Simulation summary

Task: estimate the HSE03 result for hexagonal scandium(III) chloride (#176).
Answer: theoretical direct gap E$_{g}$,dir 4.340 eV

Q: What does DFT (PBEsol) give for willemite-II silicon nitride (at 15 GPa)?
A: The enthalpy with the P63/m phase taken as zero is 7.110 meV per atom.

Q: What does MACE-MPA-0 (machine-learned potential) give for an atomically thin sheet of InBiTe$_{3}$ (remark: without LO-TO splitting)?
A: The maximum zone-center phonon frequency (no LO-TO splitting) is 155 cm-1.

Q: What does MS2 give for orthorhombic zinc manganite (#74) (+1% biaxial strain in the (001) plane, other dimensions held)?
A: The maximum spin magnetic moment on a single atom is 4.216 Bohr magnetons.

Q: What does DFT (PBE) give for hexagonal Ba$_{3}$SSe$_{2}$ (#187) (remark: without LO-TO splitting)?
A: The maximum zone-center phonon frequency (no LO-TO splitting) is 231 cm-1.

Experiment gives HfO2 (monoclinic, P21/c) a smallest direct gap of 5.61 eV (powder, 300 K, diffuse reflectance).
Q: What does GW (G0W0 from PBE) give for rutile HfO2 (P42/mnm)?
A: The theoretical direct gap E$_{g}$,dir is 5.754 eV.

Q: What does r2SCAN meta-GGA give for β-SrBr2 (Fm-3m)?
A: The B$_{0}$ is 32 GPa.

Task: estimate the DFT (PBE) result for monoclinic PbHgAuP$_{2}$ (#8).
Answer: theoretical band gap 0.0 eV

In the lab, CsH2PO4 (P21/m) shows a = 7.912, b = 6.383, c = 4.882 Å (295 K, on the paper's own axes). In the lab, unstrained CsH2PO4 (P21/m) shows a density of 3.304 g/cm³ (298 K).
Task: estimate the DFT (PBE) result for monoclinic CDP (#11) (-0.75% biaxial strain in the (001) plane).
Answer: unit-cell edge length a 4.917 angstrom, b-axis length 6.403 angstrom, cell parameter along the c axis 8.042 angstrom, ρ$_{calc}$ 3.134 g/cm3, avg. NN distance r$_{NN}$ 1.484 angstrom and d$_{min}$(O–first shell) 1.025 angstrom

Q: What does vdW-DF-cx give for orthorhombic RuTiPb$_{2}$O$_{6}$ (#25)?
A: The net spin moment is 0.1 μ_B/atom.

Q: What does DFT (PBE) give for thiogallate-type cadmium thioaluminate (at 2 GPa) (remark: doubtful)?
A: The hole effective mass (harmonic mean over directions) is 2.059 m₀.

Q: What does DFT-LDA give for PbSi5N8 (R-3m) (+3% biaxial strain in the (0001) plane)?
A: The theoretical band gap is 0.7 eV.

Q: What does r2SCAN meta-GGA give for an atomically thin sheet of germanium monoselenide (+3% biaxial strain in its plane)?
A: The ionization potential is 5.1 eV.

Task: estimate the TPSS result for monoclinic MoW$_{2}$Nb (#10) (+2% biaxial strain in the (001) plane).
Answer: density of states within about 0.2 eV of the Fermi energy 0.426 states/eV per atom and Fermi velocity averaged over the Fermi surface 7.471 10⁵ m/s

Task: estimate the rigid-ion Morse (force field) result for ZrO2 (Pnma).
Answer: ΔE (vs. C2/m phase) 332.0 meV per atom

Measurements on Ga2S3 (Cc) at ambient pressure find a band gap of 2.8 eV.
Task: estimate the PBE0@PBE result for hexagonal gallium sesquisulfide (#169) (at 2 GPa).
Answer: theoretical direct gap E$_{g}$,dir 4.245 eV